Computed values

1. tetragonal intermetallic Ca2Pd3AgIn4 (P-4m2): optB88-vdW (remark: doubtful: it includes the strain energy of another functional's geometry) formation energy from the elements -0.5 eV per atom
2. monoclinic In3Ga2SbAs4 (Cm): PBEsol formation energy from the elements -0.2 eV per atom
3. hexagonal intermetallic RuSn8 (P-62m): PBEsol formation energy from the elements -0.1 eV per atom
4. orthorhombic intermetallic Mn4GaIn (Cmmm): PBEsol formation energy from the elements 0.1 eV per atom
5. CrFe2Si3 (Cmmm): PET-OMat-S (machine-learned potential) formation energy from the elements -0.2 eV per atom
6. orthorhombic intermetallic Ba2Ni2Al (Immm): r2SCAN formation energy from the elements -0.1 eV per atom
7. Au2CuPbTe4 (I-42m): optB88-vdW (remark: doubtful: it includes the strain energy of another functional's geometry) formation energy from the elements 0.0 eV per atom
8. cubic intermetallic YMg2La (Fm-3m): SOGGA formation energy from the elements -0.1 eV per atom
9. rhombohedral Bi2SbGaTe6 (R3m): r2SCAN+D3(BJ)-ATM formation energy from the elements -0.2 eV per atom
10. monoclinic Ca2RuPtO6 (calcium ruthenium platinum oxide) (C2/m): r2SCAN formation energy from the elements -2.0 eV per atom
11. tetragonal Mn2AgSnTe4 (manganese silver tin telluride) (I-42m): r2SCAN formation energy from the elements -0.3 eV per atom
12. rhombohedral LaMnO3 (lanthanum manganese oxide) (R-3): r2SCAN (remark: not the ground state) formation energy from the elements -3.0 eV per atom [experiment: LaMnO3 (Pnma): formation enthalpy -1425 kJ/mol (298.15 K, experimental standard enthalpy)]
13. tetragonal Zn2OSe (P4/nmm): TPSS (remark: doubtful: it includes the strain energy of another functional's geometry) formation energy from the elements -0.9 eV per atom
14. FeRhNi2 (P4/mmm): PBEsol formation energy from the elements 0.0 eV per atom
15. trigonal In5AlP5Bi (P3m1): PET-OMAD-S (machine-learned potential) formation energy from the elements -0.2 eV per atom
16. monoclinic HfAsO4F (C2/m): PBEsol formation energy from the elements -2.5 eV per atom
17. trigonal InGa5PSb5 (P3m1): SCAN (remark: doubtful: it includes the strain energy of another functional's geometry) formation energy from the elements -0.1 eV per atom
18. orthorhombic CaZn2O3 (calcium zinc oxide) (Immm): HSE06 formation energy from the elements -1.9 eV per atom
19. Sn2Si11C (Imm2): PBEsol formation energy from the elements 0.2 eV per atom
20. orthorhombic Ba2SrCaP2O (Cmcm): PBEsol formation energy from the elements -1.7 eV per atom
21. CuPdNi2Al2 (Amm2): r2SCAN+rVV10 formation energy from the elements -0.4 eV per atom
22. Sr2HfSnO6 (C2/m): PBEsol formation energy from the elements -2.9 eV per atom
23. tetragonal LaGa2Sb (lanthanum gallium antimonide) (P4/mmm): PBEsol formation energy from the elements -0.6 eV per atom
24. tetragonal WTeO6 (P4/mmm): PBEsol formation energy from the elements -1.5 eV per atom